Computed values

Q: What does GFN1-xTB (tight binding) give for SnW2MoS8 (P3m1) (remark: doubtful: it relaxed to a cell whose proportions differ from the given one's by over 8%)?
A: The bulk modulus K is 69 GPa.

Q: What does GFN1-xTB (tight binding) give for W$_3$NbS$_4$Se$_4$ (Pm)?
A: The bulk modulus K is 57 GPa.

Q: What does EAM (force field) give for Ag$_3$Ni (Pm$\bar{3}$m)?
A: The bulk modulus K is 118 GPa.

Task: estimate the revPBE+D3 result for RbKBrI (P4/mmm).
Answer: bulk modulus K 11 GPa

Task: estimate the PET-OMAD-S (machine-learned potential) result for HgTa$_3$ (Pm$\bar{3}$m) (remark: doubtful: the cell is unstable against strain in DFT).
Answer: bulk modulus K 182 GPa

Task: estimate the CHGNet 0.3.0 (machine-learned potential) result for Nb.
Answer: bulk modulus K 132 GPa
In the lab, it shows a bulk modulus of 170 GPa (bcc).

Q: What does MACE-MPA-0 (machine-learned potential) give for MnFePtPd5 (Pmmm)?
A: The bulk modulus K is 169 GPa.

Q: What does MACE-MPA-0 (machine-learned potential) give for ordered In$_{0.5}$Ga$_{0.5}$S (P4/mmm)?
A: The bulk modulus K is 51 GPa.

Q: What does PET-OMAD-S (machine-learned potential) give for ordered In$_{0.5}$Al$_{0.5}$As$_{0.5}$Sb$_{0.5}$ (Pmm2)?
A: The bulk modulus K is 52 GPa.

Q: What does SevenNet-l3i5 (machine-learned potential) give for ZnSnMg$_4$O$_6$ (P2/m)?
A: The bulk modulus K is 119 GPa.

Task: estimate the SevenNet-l3i5 (machine-learned potential) result for NbSeF2 (P4/mmm).
Answer: bulk modulus K 98 GPa

Q: What does DFT-PBE give for Nb5C2N3 (R-3m)?
A: The bulk modulus K is 294 GPa.

Q: What does PET-OMat-S (machine-learned potential) give for Zr$_3$C$_2$N (P6$_3$/mcm)?
A: The bulk modulus K is 225 GPa.

Task: estimate the DFT-PBEsol result for L12 ScPd3 (Pm-3m).
Answer: bulk modulus K 173 GPa

Q: What does DFT-PBE give for Ir?
A: The bulk modulus K is 348 GPa.
In the lab, Ir (Fm-3m) shows a bulk modulus of 341 GPa (fcc, powder, 300 K, XRD in diamond-anvil cell).

Task: estimate the SevenNet-0 (machine-learned potential) result for ZnMnNa$_2$Sb$_2$ (P$\bar{4}$m2).
Answer: bulk modulus K 24 GPa